Calculated properties

compound & symmetry & case & functional & atomic volume [Å3/atom] & measured \\
\hline
NaLiNb2O6 & R3 & - & LDA & 11.0 & - \\
SnZnCu$_{2}$La$_{2}$ & Pc & - & r2SCAN & 23.1 & - \\
MgCdPI & P3m1 & +1% biaxial strain in the (0001) plane & LDA & 29.7 & - \\
NbWS4 & P-6m2 & -1.6% biaxial strain in the (0001) plane & vdW-DF-C09 & 17.5 & - \\
zinc-blende Si$_{0.5}$Ge$_{0.5}$ & - & - & PET-OMat-S (machine-learned potential) & 22.0 & - \\
AuBaTeF & P4/nmm & - & PBE & 25.1 & - \\
PtZnSeTe & P4/mmm & - & PBEsol & 19.9 & - \\
WSnO$_{5}$ & Pmn2$_{1}$ & ε_[001] = +2.4%, uniaxial & PET-OMAD-S (machine-learned potential) & 14.2 & - \\
ordered Ga$_{0.5}$Al$_{0.5}$P & R3m & ordered, space group R3m, 50% unlike pairs & MACE-MPA-0 (machine-learned potential) & 20.8 & - \\
c-sodium tetrathioantimonate & - & - & rSCAN & 23.0 & Na3SbS4 (P-421c): volume 23.39 Å³/atom (diffraction) \\
MoSnS$_{4}$ & P$\bar{6}$m2 & - & PBE+D3(BJ) & 19.5 & - \\
Cd2ZnS2Se & P3m1 & - & PBEsol & 24.0 & - \\